Computed values

| Formula | Space group | Case | Theory | Result | experimental value |
|---|---|---|---|---|---|
| calcium metaborate-I | - | - | r2SCAN | heat of formation -2.91 eV/atom | formation enthalpy -2031 kJ/mol (298 K) |
| RuPt3 | Pm-3m, #221 | double counting: fixed, kelvin: 600 | PBEsol+DMFT at 600 K with a fixed double counting, paramagnetic | DMFT spectral gap in the paramagnetic state 0.0 eV; mass enhancement m*/m from DFT+DMFT 1.1; γ_DMFT per f.u. 17.1 mJ/(mol K²); largest screened local moment along one axis from paramagnetic DMFT 0.4 Bohr magnetons; maximum root-mean-square z component of the instantaneous local moment in DMFT 1.66 Bohr magnetons | - |
| Li3La3Bi4 | I-43d | - | PBE | calculated E_gap 0.38 eV | - |
| TiNb2Ru3As3 | Amm2, #38 | - | PBEsol | total magnetic moment per atom 0.00 μB per atom | - |
| Na7Re2N7 | P-1, #2 | spin polarization neglected | r2SCAN | mass density 3.69 g/cm3; energy of cohesion 3.86 eV/atom | - |
| BeGa2S4 | I-4, #82 | - | HSE06 | calculated smallest direct gap 3.90 eV | - |
| Na2AgCl3 | I4/mmm, #139 | - | r2SCAN | heat of formation -1.61 eV/atom | - |
| Cs2AgF4 | Cmce | - | PBE | volume 22.7 A^3/atom | Cs2AgF4 (I4/mmm): volume 21.27 Å³/atom (diffraction) |
| LaBi2O4I | P4/mmm, #123 | - | r2SCAN+rVV10 | mass density 8.05 g/cm3; energy above the convex hull of competing phases -74 meV per atom; energy of cohesion 4.88 eV/atom | - |
| CuRh2O6 | Pnnm, #58 | - | r2SCAN | total magnetic moment per atom 0.00 μB per atom | - |
| PuOF2 | P63/mmc, #194 | - | r2SCAN+rVV10 | maximum local magnetic moment 3.57 Bohr magnetons; volume magnetization μ_0M 0.99 T; E(lowest non-FM order) − E(FM) 2 meV per magnetic atom | - |
| K3Y3Sb4 | I-43d, #220 | - | r2SCAN | heat of formation -0.62 eV/atom | - |